Computed values

Calculations on TiAsCl (P3m1) ((0001) in-plane biaxial strain of -1%) with PET-OMAD-S+D3(BJ) (machine-learned potential) yield a strain energy per atom of 0.366 meV/atom and an average in-plane normal stress (+ tensile, − compressive) of -0.264 GPa.
Calculations on Hf4Mo2BN (P-3m1) with LAK yield a density of states N(E) averaged over approximately EF ± 0.2 eV of 0.904 states/eV per atom.
Calculations on SrMgFeH6 (F-43m) (on the lattice of BaMgFeH6) with PBE0 yield a calculated energy gap of 4.24 eV.
Calculations on AuHgSn8 (C222) with DFT (LDA) (remark: doubtful) yield a density of states N(E) averaged over approximately EF ± 0.2 eV of 0.365 states/eV per atom.
Calculations on TiCo2Al (P4/mmm) with DFT (PBE) yield a density of states N(E) averaged over approximately EF ± 0.2 eV of 0.535 states/eV per atom, an avg. Fermi velocity vF of 3.101 10⁵ m/s, an electron spin polarization in an energy window around EF of 49.65 % and a max. atomic spin moment ms of 0.630 μ_B. Experiment gives TiCo2Al (Fm-3m) an ordered moment of 0.35 μB (for Co).
With DFT (PBEsol), we obtain for GaAlN2 (P3m1) (+1% uniaxial strain along [0001]) a mean transverse normal strain of -0.192 %.
Calculations on YScTa2O8 (Cm) with DFT (PBEsol) yield a calculated density of 6.689 g/cm^3, a mean nearest-neighbour distance of 1.966 angstrom, a cell parameter a of 15.34 angstrom, a length of lattice vector b of 3.797 angstrom, a length of lattice vector c of 5.322 angstrom and a conventional-cell β of 92.23 degrees.
Calculations on rutile ZnF2 (P42/mnm) (+1.5% shear strain between [001] and [100]) with PBEsol0 yield a calculated energy gap of 6.60 eV. When unstrained ZnF2 (P42/mnm) is measured, the band gap is 7.0 eV.
Calculations on TiWCP (P-6m2) (+1% strain applied along the [0001] axis) with DFT (PBEsol) yield a cell volume per atom of 12.3 Å^3/atom.
Calculations on WMoSe4 (P-6m2) (+2.4% shear strain between [1-100] and [11-20]) with PBE+D3(BJ) yield a strain energy per atom of 2.739 meV/atom and a τ of 1.847 GPa.
Calculations on W2SSe3 (P3m1) (-1.5% uniaxial strain along [1-100]) with LDA (VWN) yield a reciprocal of the direction-averaged inverse hole effective mass of 0.837 m0.
With DFT (PBEsol), we obtain for Al2PAs (R3m) ((0001) in-plane biaxial strain of -3%) an out-of-plane strain normal to (0001) of 1.727 %.